DFT results

AlGa2As3 [C222_1, No. 20]
functional: SevenNet-0 (machine-learned potential)
atomic volume: 23.7 Å3/atom

LuCs3Cl3Br3 [R3m, No. 160]
functional: PET-OMAD-S (machine-learned potential)
remark: without LO-TO splitting
highest-frequency Γ mode without LO–TO splitting: 248 cm^-1

BaTi2SnO6 [Fm-3m]
functional: GGA-PBE
atomic volume: 12.7 Å3/atom

FeSi-type cobalt monogermanide
functional: GGA-PBE
atomic volume: 12.4 Å3/atom

cubic cesium lead bromide [Pm-3m, No. 221]
functional: PET-OMAD-S (machine-learned potential)
B_0: 20 GPa
experimental value: CsPbBr3 (orthorhombic perovskite, Pnma): bulk modulus = 17.5 GPa (300 K, high-pressure synchrotron powder XRD)

3C-gallium phosphide
functional: RPBE+D3
enthalpy of formation: -0.45 eV per atom
experimental value: formation enthalpy = -103.2 kJ/mol (298 K, tin solution calorimetry)

Ni9PtFeMn [P4mm, No. 99]
functional: revPBE
density of states within about 0.4 eV of the Fermi energy: 1.107 states/eV per atom
degree of spin polarisation around E_F: -41.72 %
largest on-site spin moment: 3.289 Bohr magnetons

Zr2SSe3, atomically thin sheet
functional: GGA-PBEsol
ionisation energy: 5.68 eV